At the r2SCAN level, Pb4GeTe5 [Immm] shows a computed band gap of 0.73 eV.
According to HSE06, 4H-Ag [P63/mmc] (-2.4% strain applied along the [11-20] axis) has a computed band gap of 0.00 eV. Experimentally, unstrained Ag (Fm-3m) has a band gap of 0 eV (a metal, no gap).
At the PBEsol level, MgZrPtAg [F-43m] shows a volume of 17.6 Å³ per atom.
At the MS2 level, MgZn3Se2Te2 [P3m1] shows a volume of 26.4 Å³ per atom.
According to r2SCAN, CaPdAlSi2 [I-4m2] has a lattice constant a of 4.081 Å, a lattice constant c of 10.53 Å, a density of 4.350 g/cm³ and a mean distance to the nearest neighbour of 2.564 Å.
At the HSE06 level, BaLa [Cmmm] (remark: without LO-TO splitting) shows a highest zone-center phonon frequency of 72 cm⁻¹.
According to PBEsol, scrutinyite (PbO2) (+1% strain applied along the [100] axis) has a lowest optical phonon at the zone centre (negative if imaginary) of 77.07 cm⁻¹.
At the MACE-MPA-0 (machine-learned potential) level, Sr2TlIO6 [R3] (remark: without LO-TO splitting) shows a highest zone-center phonon frequency of 644 cm⁻¹.